DFT results

MACE-MPA-0 (machine-learned potential) predicts that Co₂Fe₃ (C2/m, No. 12) (remark: without LO-TO splitting) has a maximum zone-center phonon frequency (no LO-TO splitting) of 279 1/cm.

r2SCAN+rVV10 gives HfW2TiO8 (Cmmm) a DOS within ~0.4 eV of E_F of 0.378 states/eV per atom.

LDA predicts that PbSi₂Ge₃ (I-4m2, No. 119) has an average volume per atom of 24 Å3/atom.

Experimentally, TiO2 (anatase, I41/amd) has a smallest direct gap of 3.5 eV. LAK gives TiO₂(B) (C2/m, No. 12) a theoretical minimum vertical band gap of 3.580 eV.

PBE gives Zn4SiGe3N8 (P1) (+1.2% uniaxial strain along [010]) an average volume per atom of 12 Å3/atom.

PBEsol predicts that V3Si4As2 (C222) has a formation enthalpy of -0.4 eV/atom.

PBE predicts that HfSiC₂ (P3m1, No. 156) (+1% uniaxial strain parallel to [0001]) has an electron band mass of 0.35 mₑ.

revPBE predicts that L12 InPt₃ (Pm-3m, No. 221) has a DOS within ~0.2 eV of E_F of 0.821 states/eV per atom, an average Fermi velocity of 3.697 10⁵ m/s, a Hill shear modulus of 62.27 GPa, an E_VRH of 168.0 GPa, an elastic stiffness c11 of 240.2 GPa and an elastic stiffness c12 of 158.6 GPa.

LDA predicts that ordered Cd₀.₈Zn₀.₂O (I4/mmm, No. 139) has an average volume per atom of 12 Å3/atom.

When GeSe (Pnma) is measured, the volume is 22.57 Å³/atom (diffraction). rVV10 gives orthorhombic GeSe an average volume per atom of 25 Å3/atom.

MS2 predicts that Sc₂BiAlO₆ (R3, No. 146) ([11-20]–[0001] shear strain: +6.75%) has an electron band mass of 0.87 mₑ.

PET-OMat-S (machine-learned potential) gives W₃Re (P4/mmm, No. 123) an average volume per atom of 16 Å3/atom.

Experimentally, unstrained HfS2 (1T, P-3m1) has a highest zone-centre phonon of 340.2 cm⁻¹ (300 K, Raman scattering). PBE+D3(BJ) predicts that 1T-HfS2 (P-3m1) (-1.5% biaxial strain in the (0001) plane) (remark: without LO-TO splitting) has a maximum zone-center phonon frequency (no LO-TO splitting) of 342 1/cm.

PBEsol gives LaBiScAlO₆ (P4₂/m, No. 84) a calculated density of 7.265 g cm⁻³, an average nearest-neighbour interatomic distance of 2.025 angstrom, a unit cell dimension a of 5.478 angstrom and a lattice parameter c of 7.857 angstrom.

r2SCAN+rVV10 predicts that TiMo (R-3m, No. 166) (remark: doubtful: it includes the strain energy of another functional's geometry) has a formation enthalpy of 0.2 eV/atom.

PBE gives Rb₂K₂Se₃S₃ (Cm, No. 8) an incompressibility of 13 GPa.

SevenNet-l3i5 (machine-learned potential) gives MnCoS (P-43m, No. 215) a Hill shear modulus of 23.08 GPa, an E_VRH of 66.05 GPa, a highest Γ-point phonon frequency of the simulation cell of 378.8 1/cm, an E − E(F-43m ordering) of 72.45 meV atom⁻¹ and a Voigt-Reuss-Hill Poisson ratio ν_VRH of 0.431.

LDA gives Mo₄O₅ (I4/m, No. 87) (remark: doubtful: the cell's symmetry or starting geometry may have kept it from a lower structure) a DOS within ~0.2 eV of E_F of 0.677 states/eV per atom.

GW (G0W0@PBEsol) gives tetragonal PbTiO₃ a theoretical minimum vertical band gap of 4.447 eV.

LDA gives TlInS₂-II ([0001]–[11-20] shear strain: +6.75%) (remark: without LO-TO splitting) a maximum zone-center phonon frequency (no LO-TO splitting) of 280 1/cm.

PBE+D3(BJ) gives HfTaSe₄ (P2/m, No. 10) a theoretical energy gap of 0.0 eV.

PBE predicts that Mo₄GaSe₄S₄ (Cm, No. 8) (-2.25% uniaxial strain parallel to [001]) has a magnetic moment of 0.1 Bohr magnetons per atom.

rev-vdW-DF2 predicts that YGe₂SbTe₅ (P3m1, No. 156) has a formation enthalpy of -0.5 eV/atom.

LDA gives YScIn₂N₄ (P-1, No. 2) an electron band mass of 0.13 mₑ.